crystal; symmetry; case; functional; remark; result; experiment
ZrCoGa5; #123; -; DFT (PBEsol); -; mean atomic volume 15.6 Å3/atom; -
CoNiPt2; #47; ordered Pmmm structure with 17% unlike-atom pairs; BEEF-vdW; -; magnetization M 0.82 μ_B/atom; -
Au5CoCu4Bi2; Cm; -; DFT (PBEsol); not the ground state; "electronic density of states near the Fermi level (within about 0.4 eV) 0.580 states/eV per atom; spin polarization near EF -43.69 %; largest on-site spin moment 1.540 μ_B"; -
WPt7; #225; -; DFT (PBEsol); doubtful; electronic density of states near the Fermi level (within about 0.2 eV) 1.333 states/eV per atom; -
Li3PO4; Pnma; -; PET-OMAD-S (machine-learned potential); -; mean atomic volume 9.8 Å3/atom; volume = 9.93 Å³/atom (diffraction)
V5W3; #123; -; TPSS; -; electronic density of states near the Fermi level (within about 0.2 eV) 1.125 states/eV per atom; -
Ti2Pt3Ni3; #47; uniaxial [010] strain of +1%, laterally clamped; DFT (PBEsol); doubtful: the average over energy may be far from the value at the Fermi level itself, and can even change the other way; electronic density of states near the Fermi level (within about 0.2 eV) 0.340 states/eV per atom; -
ScTe; #194; under biaxial strain of -0.75% in the (10-10) plane; MACE-MPA-0 (machine-learned potential); -; "total energy per atom referenced to zero strain 0.874 meV/atom; average in-plane stress (tensile positive) -0.733 GPa"; -
UMn2Ge2; #139; -; HSE06 hybrid DFT; doubtful: the average over energy may be far from the value at the Fermi level itself, and can even change the other way; electronic density of states near the Fermi level (within about 0.2 eV) 0.520 states/eV per atom; -
Nb2GaC; #160; -; DFT (PBEsol); -; "electronic density of states near the Fermi level (within about 0.2 eV) 0.387 states/eV per atom; average band velocity magnitude at EF 4.826 10⁵ m/s; modulus of rigidity (Hill average) 119.9 GPa; Young's modulus E in the Hill approximation 297.9 GPa; elastic stiffness c11 347.2 GPa; elastic stiffness c12 96.07 GPa"; -
Ru5Co3PtNi; #99; cell parameters taken from Fe5Co3PtNi; DFT (PBEsol); doubtful; magnetization M 0.33 μ_B/atom; -
pyrite-type SiN2; -; biaxially strained by +2.4% in the (001) plane, cell otherwise fixed; GFN1-xTB (tight binding); doubtful; CBM effective mass 1.98 m_0; -
YNiZn4; #216; -; r2SCAN meta-GGA; -; "density 7.226 g/cc; average nearest-neighbor distance 2.684 Å; a 7.218 Å; average of the 16 shortest interatomic distances from the Ni site 3.024 Å"; -
CaBePH; #156; -; SevenNet-0 (machine-learned potential); -; "elastic stiffness c44 40.98 GPa; Poisson's ratio νH in the Hill approximation 0.253; longitudinal sound velocity vl (polycrystalline) 7.159 km s⁻¹; polycrystalline transverse sound velocity 4.118 km s⁻¹; Debye temperature from elastic wave velocities 568.0 K"; -
Sc6C2N; #12; cell parameters taken from Y6C2N; r2SCAN meta-GGA; -; electronic density of states near the Fermi level (within about 0.2 eV) 1.080 states/eV per atom; -
MnCo3Pt2Ni2; #115; external pressure of 8 GPa; HSE06 hybrid DFT; -; theoretical E_gap 0.00 eV; -